Crystal & Symmetry & System & Method & Remark & Result & measured \\
\hline
intermetallic Nb$_{6}$Mo$_{5}$Co & C2/m, no. 12 & Co$_{\mathrm{Nb}}$[0] (next to 1 Co and 7 Mo), 24-atom cell, μ$_{i}$ = μ$_{i}$(pure element) & HSE06 & doubtful: it includes the strain energy of another functional's geometry & formation energy -0.05 eV & - \\
titanium selenide Ti$_{3}$Se$_{4}$ & C2/m, no. 12 & (110) face, 6.7 Å thick & PBEsol+DMFT & - & computed band gap 0.00 eV & bulk Ti3Se4 (C2/m): band gap 0 eV (metallic, no gap) \\
intermetallic Ta$_{8}$Pt & I4/mmm, no. 139 & H$_{\mathrm{i}}$[0], 27-atom cell, Ta-rich growth conditions & PBEsol & - & formation energy -0.36 eV & - \\
yttrium scandium nitride Y$_{3}$Sc$_{4}$N$_{7}$ & Immm, no. 71 & V$_{\mathrm{N}}$[0] (site 2 of 4), 28-atom supercell & r2SCAN & - & mean outward shift of the defect site's first shell of neighbours 0.078 Å; largest shift of a host atom 0.141 Å & - \\
hafnium chromium nitride HfCrN & P4/nmm, no. 129 & (100) face, 9.3 Å thick & r2SCAN & doubtful & surface energy 2.36 J/m² & - \\
LiAgSO$_{4}$ & I$\bar{4}$, no. 82 & (100) face, 7.6 Å thick & HSE06 & - & surface energy 0.28 J/m² & - \\
Ba$_{8}$Sn$_{3}$GeP$_{8}$ & P1, no. 1 & - & PBEsol & - & volume 30.3 Å³ per atom & - \\
intermetallic LiTaIrAl & F$\bar{4}$3m, no. 216 & (110) face, 19.4 Å thick & r2SCAN & - & work function 3.72 eV & - \\
cadmium mercury sulfide CdHgS$_{2}$ & - & film, in (100) orientation,, ~10 Å thick ({110} of the parent cubic lattice) & LDA & - & ionization potential 5.77 eV & - \\
Si2N2O & Cmc21 & Nb substituting for Si, 1 in 16 & LDA & doubtful: differences from other cells or methods may come from unequal k-meshes, smearings or other settings & largest spin moment on one atom 0.745 μB & - \\
Ga$_{2}$SSe$_{2}$ & I4$_{1}$md, no. 109 & S$_{\mathrm{i}}$[0], 50-atom cell, μ$_{i}$ = μ$_{i}$(pure element) & PBEsol & - & formation energy 0.30 eV & - \\
intermetallic TiTa$_{2}$Ru$_{4}$Al & P4/mmm, no. 123 & (110) face, 10.9 Å thick & HSE06 & - & density of states within about 0.2 eV of the Fermi level 0.335 states/eV per atom & - \\
Ge$_{5}$Si$_{11}$ & Cm, no. 8 & B$_{\mathrm{Si}}$ (site 11 of 11), site fraction 1/22 & r2SCAN & - & lattice constant a 25.37 Å; lattice constant b 3.844 Å; lattice constant c 6.692 Å; mean distance from the doped site to its 4 nearest neighbours 2.112 Å; change in volume per atom -2.690 % & - \\
InGaAl3P5 & Cm & neutral Ga interstitial, 30-atom cell, from the pure elements & r2SCAN & - & formation energy 3.59 eV & - \\
magnesium vanadium oxide MgV$_{2}$O$_{4}$ & R3m, no. 160 & - & PBEsol & - & density of states within about 0.4 eV of the Fermi level 0.541 states/eV per atom; spin polarisation near the Fermi level 80.97 %; largest spin moment on one atom 1.577 μB & MgV2O4 (tetragonally distorted spinel, I-4m2): ordered moment 0.47 μB (for V, neutron diffraction) \\
intermetallic Sr$_{3}$Au$_{9}$Ag$_{2}$ & C2/m, no. 12 & V$_{\mathrm{Sr}}$[0] (16-fold site), 28-atom supercell & MS-B86bl & - & density of states within about 0.4 eV of the Fermi level 0.301 states/eV per atom & - \\
intermetallic V$_{2}$Ru & - & film, in (0001) orientation,, roughly 13 Å in thickness, a {111} face of the cubic parent, outermost vanadium substituted with chromium & HISS & - & computed band gap 0.00 eV & - \\
CsNaPbF6 & P312 & neutral F interstitial, 27-atom cell & PBEsol & - & net spin moment of the cell 1 μB; largest spin moment on one atom 0.479 μB & - \\
Eu$_{2}$H$_{3}$Br & P$\bar{3}$m1, no. 164 & - & r2SCANh & doubtful & computed widest gap near the Fermi level 0.660 eV; computed gap between filled and empty levels 0.660 eV & - \\
K2NaLi3Ni2O4 & C222 & - & PBEsol & - & mean distance from Li to its 4 nearest neighbours 2.134 Å & - \\
barium ruthenium oxide Ba$_{2}$Ru$_{7}$O$_{18}$ & P$\bar{1}$, no. 2 & Au$_{\mathrm{Ru}}$ (site 4 of 4), site fraction 1/7 & PBEsol+DMFT & - & largest lasting moment of a d shell in the paramagnet 1.636 μB; largest instantaneous moment of a d shell 2.234 μB & - \\
lanthanum indium germanide La$_{3}$In$_{2}$Ge & P$\bar{3}$m1, no. 164 & (10$\bar{1}$0) face, 18.6 Å thick & vdW-DF3-opt1 & - & computed band gap 0.00 eV & - \\
In$_{2}$SiS & P$\bar{4}$m2, no. 115 & - & HSE06 & - & volume 27.2 Å³ per atom & - \\
cesium niobium iodide Cs$_{2}$NbI$_{6}$ & Fm$\bar{3}$m, no. 225 & - & PBEsol & - & computed band gap 0.00 eV & - \\
InGa$_{2}$Te$_{2}$Se & Cm, no. 8 & - & rev-vdW-DF2 & - & computed band gap 0.60 eV & - \\
Li2IrBr6 & R-3 & - & optPBE-vdW & - & volume 25.5 Å³ per atom & - \\
scandium arsenide Sc$_{3}$As$_{2}$ & Pnma, no. 62 & V$_{\mathrm{As}}$[0] (8-fold site), 40-atom cell, As-rich growth conditions & PBEsol & - & formation energy 4.17 eV & - \\
titanium niobium cobalt silicide TiNb$_{3}$Co$_{4}$Si$_{4}$ & Pm, no. 6 & - & HSE06 & - & density of states within about 0.4 eV of the Fermi level 0.394 states/eV per atom; energy of mixing from NbCoSi and TiCoSi in the R-3m structure 1.759 meV/atom & - \\
intermetallic SrZn$_{2}$InGa & I4mm, no. 107 & Zn$_{\mathrm{Sr}}$[0], 25-atom supercell & HSE06 & - & density of states within about 0.4 eV of the Fermi level 0.304 states/eV per atom & - \\
titanium platinum nickel germanide Ti$_{4}$Pt$_{3}$NiGe$_{4}$ & Amm2, no. 38 & V$_{\mathrm{Ge}}$[0] (next to 1 Ni, 3 Pt and 6 Ti), 24-atom supercell & DD-r2SCANH & - & computed widest gap near the Fermi level 0.347 eV; computed gap between filled and empty levels 0.000 eV & - \\
indium chromium oxide InCrO$_{2}$ & R$\bar{3}$m, no. 166 & Co$_{\mathrm{Cr}}$, site fraction 1/7 & HSE06 & - & largest spin moment on one atom 2.894 μB & - \\
Ag$_{2}$Cu$_{2}$Cd$_{2}$SnGeSe$_{8}$ & C2, no. 5 & - & HSE06 & doubtful: it includes the strain energy of another functional's geometry & energy of mixing from AgCuCdGeSe4 and AgCuCdSnSe4 in the I-4 structure 2.958 meV/atom & - \\